Calculated properties

r2SCAN meta-GGA run on orthorhombic lithium silver fluoride Li11AgF12 (Pmmm, #47) finished: volume per atom = 9 A^3/atom
r2SCAN+rVV10 run on orthorhombic BeAu2O4HF (Cmcm, #63) finished: volume per atom = 12 A^3/atom
r2SCAN meta-GGA run on triclinic lithium uranium molybdenum oxide Li2UMo2O10 (P-1, #2) finished: volume per atom = 15 A^3/atom [experiment: volume 15.17 Å³/atom (diffraction)]
r2SCAN meta-GGA run on CdCO3 (Cmcm) finished: volume per atom = 12 A^3/atom [experiment: CdCO3 (R-3c): volume 11.39 Å³/atom (diffraction)]
r2SCAN+rVV10 run on cubic Be10Ge3Te16 (P-43n, #218) finished: volume per atom = 25 A^3/atom
HSE06 hybrid DFT run on monoclinic copper scandium iridium oxide Cu15Sc7Ir8O30 (C2/m, #12) finished: volume per atom = 12 A^3/atom
r2SCAN meta-GGA run on orthorhombic sodium indium vanadium oxide Na3InV2O8 (Pnnm, #58) finished: volume per atom = 13 A^3/atom
r2SCAN meta-GGA run on trigonal yttrium aluminum carbide YAl3C3 (P-31m, #162) finished: volume per atom = 13 A^3/atom